Simulation summary

Task: estimate the HSE result for alpha-quartz silicon(IV) oxide.
Answer: computed electronic band gap 7.87 eV
Measurements on it find a band gap of 9.0 eV (quartz, approximate).

Q: What does r2SCAN+rVV10 give for Cs3ScBr6 [P21/c]?
A: The computed electronic band gap is 3.79 eV.

Task: estimate the HSE result for Cs2SnO2 [No. 62].
Answer: computed electronic band gap 2.50 eV

Q: What does HSE give for Be(NH2)2 [I-42d]?
A: The computed electronic band gap is 5.14 eV.

Q: What does HSE give for Ba2YGaTe5 [Cmc21]?
A: The computed electronic band gap is 1.09 eV.
As measured, it has a band gap of 1.08 eV (powder, diffuse reflectance).

Q: What does r2SCAN+rVV10 give for elpasolite Cs2NaHoCl6 (remark: 4f levels left out)?
A: The computed electronic band gap is 5.79 eV.

Q: What does GGA-PBE give for BaRu4B4 [No. 86]?
A: The computed electronic band gap is 0.00 eV.

Q: What does HSE give for Sr4AsCl5 [Immm]?
A: The computed electronic band gap is 2.49 eV.

Task: estimate the HSE result for CsSiHSe [No. 11].
Answer: computed electronic band gap 1.45 eV

Task: estimate the GGA-PBE result for YRe2 [No. 227].
Answer: computed electronic band gap 0.00 eV
When YRe2 (C14, P63/mmc) is measured, the band gap is 0 eV (a metal, no gap).

Q: What does HSE give for PbLu3V4O16 [No. 38]?
A: The computed electronic band gap is 1.42 eV.

Q: What does HSE give for LiGaI2 [No. 141]?
A: The computed electronic band gap is 2.33 eV.

Q: What does GGA-PBE give for CsPt4Zn2 [No. 123]?
A: The computed electronic band gap is 0.00 eV.

Q: What does HSE give for HoWO4Cl [No. 12] (remark: 4f levels left out)?
A: The computed electronic band gap is 4.57 eV.

Q: What does HSE give for fergusonite lanthanum orthoniobate [No. 15]?
A: The computed electronic band gap is 5.26 eV.
As measured, it has a band gap of 4.35 eV (monoclinic fergusonite, powder, UV-vis diffuse reflectance).

Q: What does r²SCAN give for ThCu2Ge2 [I4/mmm]?
A: The computed electronic band gap is 0.00 eV.

Task: estimate the HSE result for SrCa2Si2O7 [I4/mmm].
Answer: computed electronic band gap 6.06 eV

Q: What does DD-r2SCANH with spin-orbit coupling give for orthorhombic lanthanum scandium oxide?
A: The computed electronic band gap is 6.64 eV.
In experiments on it, the band gap is 6.0 eV (onset of optical conductivity).

Q: What does TASK give for Pb2Cd3Cl2F8 [No. 139]?
A: The computed electronic band gap is 3.89 eV.

Q: What does HSE give for Cd2V2O7 [Fd-3m]?
A: The computed electronic band gap is 2.40 eV.

Q: What does DD-r2SCANH with spin-orbit coupling give for claudetite II (diarsenic trioxide) [No. 14]?
A: The computed electronic band gap is 6.34 eV.
In the lab, As2O3 (P21/c) shows a band gap of 4.0 eV (monoclinic).

Task: estimate the HSE result for In2Re3Se6 [No. 15].
Answer: computed electronic band gap 1.30 eV

Q: What does r2SCAN+rVV10 give for Li2ZrMoO6 [R3]?
A: The computed electronic band gap is 3.02 eV.

Task: estimate the HSE06 with spin-orbit coupling result for ReSiB2P3 [No. 186].
Answer: computed electronic band gap 0.85 eV